Simulation summary

1. FeHfSbO6 [P42nm]: r2SCAN+U net spin moment 0.00 μB per atom
2. triclinic Rb₂CoPu₃O₁₂ [P1̄, triclinic]: r2SCAN+U net spin moment 0.50 μB per atom
3. rhombohedral Cs₂ScV₃F₁₂ [R3̄m, rhombohedral]: r2SCAN+U net spin moment 0.44 μB per atom
4. triclinic MoO(SO₄) [P1̄, triclinic]: r2SCAN+U net spin moment 0.00 μB per atom
5. rhombohedral EuCu₄As₂ [R3̄m, rhombohedral]: r2SCAN net spin moment 0.98 μB per atom
6. monoclinic Cs₂RbUSe₄ [P2/m, monoclinic]: r2SCAN+rVV10 net spin moment 0.00 μB per atom
7. monoclinic Rb₂Sc₂NpSe₆ [C2/m, monoclinic]: r2SCAN+rVV10 net spin moment 0.00 μB per atom
8. monoclinic Na₃MnF₇ [Cm, monoclinic]: r2SCAN+U net spin moment 0.27 μB per atom
9. Mn4AuC2As [P-6m2]: r2SCAN net spin moment 0.00 μB per atom
10. cubic Fr₂EuAgF₆ [Fm3̄m, cubic]: r2SCAN net spin moment 0.00 μB per atom
11. tetragonal MgIn₂CrF₆ [I4/mmm, tetragonal]: r2SCAN+U net spin moment 0.40 μB per atom
12. monoclinic Ti₂Ta₈Ir [C2/m, monoclinic]: r2SCAN net spin moment 0.00 μB per atom
13. rhombohedral KPtO₃ [R3̄, rhombohedral]: r2SCAN net spin moment 0.20 μB per atom
14. triclinic Cs₃NiCl₅ [P1̄, triclinic]: r2SCAN+U+rVV10 net spin moment 0.00 μB per atom
15. hexagonal Y₆RhAl₂ [P6̄2m, hexagonal]: r2SCAN net spin moment 0.28 μB per atom
16. orthorhombic Mn₆Co₅Ga [Cmmm, orthorhombic]: r2SCAN net spin moment 2.26 μB per atom
17. tetragonal VNiPd₆ [P4/mmm, tetragonal]: r2SCAN net spin moment 0.00 μB per atom
18. ThCr2Si2-type TlCo₂S₂: r2SCAN net spin moment 0.00 μB per atom; vs observed: net moment = 0.328 μB/atom (from the saturation magnetisation)
19. tetragonal La₅MgAl₄ [P4/mmm, tetragonal]: r2SCAN net spin moment 0.03 μB per atom
20. hexagonal Y₈PtS₃ [P6₃mc, hexagonal]: r2SCAN+rVV10 net spin moment 0.02 μB per atom
21. monoclinic CsNa₂MoF₆ [P2₁/c, monoclinic]: r2SCAN+U net spin moment 0.30 μB per atom
22. cubic Cs₄Pa₃PuS₁₂ [Im3̄m, cubic]: r2SCAN+rVV10 net spin moment 0.00 μB per atom
23. monoclinic MnSO₄·H₂O [C2/c, monoclinic]: r2SCAN+U net spin moment 0.00 μB per atom
24. orthorhombic Zr₃CoIr₂ZnAl₂ [Amm2, orthorhombic]: r2SCAN net spin moment 0.00 μB per atom